First-principles data

Formula & Symmetry & Case & Theory & Remark & Result & experimental value \\
\hline
3R-InSe & - & - & SCAN+rVV10 & - & mean electron effective mass 0.11 m_e & electron mass 0.081 m_e (layered, along c, cyclotron resonance) \\
Mg6Sn2O & P-3m1, No. 164 & - & PBEsol & - & density 3.884 g/cm³; mean distance to the nearest neighbour 2.366 Å; lattice constant a 6.177 Å; lattice constant c 5.166 Å; mean distance from Mg to its nearest neighbour 2.160 Å & - \\
(10-10)-oriented Mg3Y3Ir2Au surface & P-62m, No. 189 & film thickness 12.7 Å & v2-sregTM & - & density of states within about 0.2 eV of the Fermi level 0.649 states/eV per atom & - \\
Ca2AgGa5 & P21/m & neutral Ag vacancy, 32-atom cell & PBEsol & - & mean outward shift of the defect site's first shell of neighbours -0.184 Å; largest shift of a host atom 0.301 Å & - \\
(001)-oriented Cs2PuO2Cl4 surface & C2/m, No. 12 & film thickness 5.9 Å & HSEsol & - & electron affinity 4.80 eV & - \\
double perovskite Ba2MgUO6 & - & H at the O position, 1 in every 18 substituted & vdW-DF2 & doubtful: it includes the strain energy of another functional's geometry & substitution energy 4.14 eV & - \\
(110)-oriented Cu7Al3 surface & C2/m, No. 12 & film thickness 14.3 Å & HSE06 & - & computed band gap 0.00 eV & - \\
MnPt7 & I4/mmm, No. 139 & - & HSE03 & - & density of states within about 0.4 eV of the Fermi level 0.870 states/eV per atom; largest spin moment on one atom 4.449 μB & - \\
(100)-oriented Ta3WMo surface & C2/m, No. 12 & film thickness 13.1 Å & PBEsol & - & density of states within about 0.2 eV of the Fermi level 0.926 states/eV per atom & - \\
SnPtS2Te2 & Imm2, No. 44 & - & PET-OMat-S (machine-learned potential) & - & shear modulus (Hill average) 18.84 GPa; Young's modulus (Hill average) 46.73 GPa; Poisson's ratio (Hill average) 0.240; longitudinal speed of sound in a polycrystal 2.931 km/s; transverse speed of sound in a polycrystal 1.713 km/s; elastic Debye temperature 187.8 K & - \\
hexagonal BaTiO3 & P6_3/mmc, No. 194 & As at the O position (site 1 of 2), 1 in every 18 substituted & r2SCAN & doubtful: the moment doesn't fit the electron count, so bands are partly filled on this k-mesh & net spin moment of the cell 0.760 μB; largest spin moment on one atom 0.363 μB & - \\
Al & I4/mmm, No. 139 & substitutional vanadium, 1 in every 36 substituted & AM05 & doubtful: it includes the strain energy of another functional's geometry & substitution energy -0.50 eV & - \\
(010)-oriented B3NPAs surface & Cm, No. 8 & film thickness 4.4 Å & HSE06 & - & electron affinity 4.84 eV & - \\
(100)-oriented CoPt3Ni2 surface & C2/m, No. 12 & film thickness 6.5 Å & r2SCAN & - & net magnetic moment 0.88 μB/atom & - \\
ordered Ti2PtSi0.5Ge1.5 & Amm2, No. 38 & - & r2SCAN & - & density of states within about 0.4 eV of the Fermi level 0.625 states/eV per atom; shear modulus (Hill average) 84.66 GPa; Young's modulus (Hill average) 216.9 GPa; energy of mixing from Ti2PtSi2 and Ti2PtGe2 in the P4/mbm structure 0.223 meV/atom; Poisson's ratio (Hill average) 0.281; longitudinal speed of sound in a polycrystal 5.593 km/s & - \\
cubic perovskite BaMoO3 & Pm-3m & Mn substituting for Mo, 1 in 8 & r²SCAN+rVV10 & - & density of states within about 0.4 eV of the Fermi level 0.356 states/eV per atom; net spin moment of the cell 6.803 μB; largest spin moment on one atom 4.150 μB & - \\
HfTi4C2N3 & R3m & - & r²SCAN+SOC & - & density of states within about 0.4 eV of the Fermi level 0.328 states/eV per atom & - \\
(11-20)-oriented LiInSe2 surface & R-3m, No. 166 & film thickness 11.7 Å & HSE06 & - & ionization energy 5.96 eV & - \\
SrMnZrN3 & P2_1/m, No. 11 & - & MACE-MPA-0 (machine-learned potential) & - & bulk modulus 87 GPa & - \\
W2S3Te & - & Se substituting for S (site 2 of 3) in a sheet, 16.7% Se & HISS & doubtful: the k-mesh, or the interpolation on it, may be too coarse & ionization energy 6.41 eV & - \\
(110)-oriented β′-AgCd surface & - & film thickness 14.1 Å & r²SCAN+rVV10 & doubtful: it includes the strain energy of another functional's geometry & surface energy 1.03 J/m2 & - \\
(100)-oriented RhPtGe2 surface & Pmn2_1, No. 31 & film thickness 9.1 Å & HSE06 & - & density of states within about 0.2 eV of the Fermi level 0.338 states/eV per atom & - \\
CaNiGa6 & P4/mmm, No. 123 & neutral Ga vacancy (9-fold site), 32-atom simulation cell & HSE06 & - & density of states within about 0.4 eV of the Fermi level 0.246 states/eV per atom & - \\
MoRuAl4 & Cmmm & (010) surface, 16.9 Å film & PBEsol & - & surface energy 1.16 J/m2 & - \\